Within SevenNet-0 (machine-learned potential), ordered Mg<sub>0.5</sub>Zn<sub>0.5</sub>Si<sub>0.5</sub>Ge<sub>0.5</sub>O<sub>3</sub> [R3, rhombohedral] is found to have a V/N of 9.7 Å³ per atom. In the lab, TiFeO3 (R-3) shows a volume of 10.53 Å³/atom (diffraction). Within MACE-MPA-0 (machine-learned potential), titanium iron oxide (TiFeO<sub>3</sub>) [R32, rhombohedral] is found to have a V/N of 11.0 Å³ per atom. Within PET-OMat-S (machine-learned potential), a neutral Al vacancy defect (site 2 of 4) in indium gallium aluminum nitride InGaAl4N6 [#156] (36-atom cell, chemical potentials of the pure elements) (remark: doubtful: the cell isn't fully relaxed) is found to have a ΔE<sub>f</sub> of 8.84 eV. The (11-20) surface of Nb2SC MAX phase [P63/mmc] (8.2 Å film) was studied in PBE+rVV10L (remark: doubtful: it includes the strain energy of another functional's geometry), where its E<sub>surf</sub> equals 2.24 J/m². Within PBE, hafnium zirconium tungsten nitride (HfZr<sub>2</sub>W<sub>3</sub>N<sub>6</sub>) [P-6, hexagonal] is found to have an electronic DOS in a window of about ±0.4 eV centered on the Fermi energy of 0.130 states/eV per atom. niobium sulfide (Nb<sub>2</sub>S<sub>5</sub>) [Pmmn, orthorhombic] was studied in r2SCAN (remark: doubtful: it includes the strain energy of another functional's geometry), where its E<sub>f</sub> equals -0.78 eV/atom. Within HSE06@PBE, the (100) surface plane of indium aluminum phosphide (InAl<sub>2</sub>P<sub>3</sub>) [Imm2, orthorhombic] (8.0-Å-thick slab) is found to have a calculated VBM–CBM gap of 2.25 eV. An yttrium dopant on a barium site (Y<sub>Ba</sub>) in KBa<sub>4</sub>Sb<sub>3</sub>O [Fmmm, orthorhombic] (1-in-16 replacement) was studied in PET-OMat-S (machine-learned potential), where its substitution energy equals 0.14 eV. Within SevenNet-0+D3(BJ) (machine-learned potential), the (010) surface plane of Al<sub>2</sub>GeSiO<sub>7</sub> [Cm, monoclinic] (11.8-Å-thick slab) is found to have an E<sub>surf</sub> of 1.87 J/m². Within PBEsol, magnesium zinc cadmium oxide (MgZnCdO<sub>3</sub>) [Cm, monoclinic] is found to have a G<sub>Hill</sub> of 30.84 GPa, a VRH-averaged elastic modulus E of 85.25 GPa, a highest Gamma-point phonon wavenumber of the calculated cell of 563.4 1/cm, a ΔH<sub>mix</sub> relative to MgZn<sub>2</sub>O<sub>3</sub> (P3m1) and MgCd<sub>2</sub>O<sub>3</sub> (P3m1) of 0.357 meV per atom, a ν<sub>VRH</sub> of 0.382 and a polycrystalline longitudinal elastic wave velocity v<sub>l</sub> of 5.542 km s⁻¹. The (100) surface plane of β-GaAlO<sub>3</sub> (17.7-Å-thick slab) was studied in LAK, where its electron affinity χ equals 3.40 eV. tungsten mononitride [P3m1, trigonal] (ε<sub>biaxial</sub> = +1.2%, strain plane (0001)) was studied in PBE, where its electronic DOS in a window of about ±0.4 eV centered on the Fermi energy equals 0.535 states/eV per atom. The (10-10) surface plane of CoNi<sub>2</sub>Al<sub>3</sub> intermetallic [P-3m1, trigonal] (17.5-Å-thick slab) was studied in PBEsol, where its E<sub>surf</sub> equals 2.25 J/m². Within PBEsol, LaSbTe [P4/nmm] is found to have a V/N of 29.9 Å³ per atom. Within LDA, the (010) surface of CoNiB2 [Pmc21] (3.9 Å film) (remark: doubtful: it includes the strain energy of another functional's geometry) is found to have an E<sub>surf</sub> of 3.05 J/m². A (100)-cut slab of Mn<sub>2</sub>Fe<sub>3</sub> intermetallic (roughly 10 Å in thickness, corresponding to a {211} face of the cubic parent) was studied in PW91, where its calculated VBM–CBM gap equals 0.00 eV.